How well do first-principles methods describe C34H18O2 (C2)?

Volume
- calculated, r2SCAN+rVV10: 9.8 Å³/atom
- experiment: 10.39 Å³/atom (296 K, diffraction)